{"compound": "TaNbO₅", "space_group": "Pm", "system": "uniaxially strained by +1% along [100]", "method": "GW (G0W0@PBE)", "calculated Eg (direct) [eV]": 3.787}
{"compound": "Ga₃AlN₄", "space_group": "P3m1", "method": "HSE06@PBE", "calculated Eg (direct) [eV]": 3.402, "experimental value": "Ga3AlN4 (alloy, P63mc): band gap = 3.95 eV (film, 106 nm, 300 K, spectroscopic ellipsometry)"}
{"compound": "Ge2Si", "space_group": "P-3m1", "method": "HSEsol", "calculated Eg (direct) [eV]": 1.178}
{"compound": "YAlBN₃", "space_group": "P3m1", "method": "revTPSS", "calculated Eg (direct) [eV]": 1.894}
{"compound": "YInGa₂N₄", "space_group": "Cm", "method": "DFT (PBE)", "calculated Eg (direct) [eV]": 0.802}
{"compound": "InB3N4", "space_group": "P-43m", "method": "HSE06@PBE", "calculated Eg (direct) [eV]": 4.690}
{"compound": "Rb₄HCl₃", "space_group": "P4/mmm", "system": "-1.5% (100) biaxial strain, out-of-plane dimension fixed", "method": "DFT (PBE)", "calculated Eg (direct) [eV]": 3.561}
{"compound": "beta-BaCu₂S₂", "method": "DFT (PBEsol)", "calculated Eg (direct) [eV]": 0.356, "experimental value": "BaCu2S2 (α, Pnma): band gap = 2.3 eV"}
{"compound": "Rb₂IBr", "space_group": "P4/mmm", "method": "hybrid DFT (HSE06)", "calculated Eg (direct) [eV]": 4.450}
{"compound": "zinc-blende ZnS", "space_group": "F-43m", "system": "+1% uniaxial strain along [111]", "method": "HSE06@PBE", "calculated Eg (direct) [eV]": 3.345, "experimental value": "unstrained ZnS (zincblende, F-43m): band gap = 3.7 eV (300 K)"}
{"compound": "nitratine (NaNO₃)", "space_group": "R3̄c", "system": "+1.5% (0001) biaxial strain, out-of-plane dimension fixed", "method": "HSE06@PBE", "calculated Eg (direct) [eV]": 5.438}
{"compound": "Sb₄Se₅S", "system": "freestanding sheet, -0.8% in-plane uniaxial strain perpendicular to the shortest lattice vector", "method": "DFT (PBEsol)", "calculated Eg (direct) [eV]": 1.101}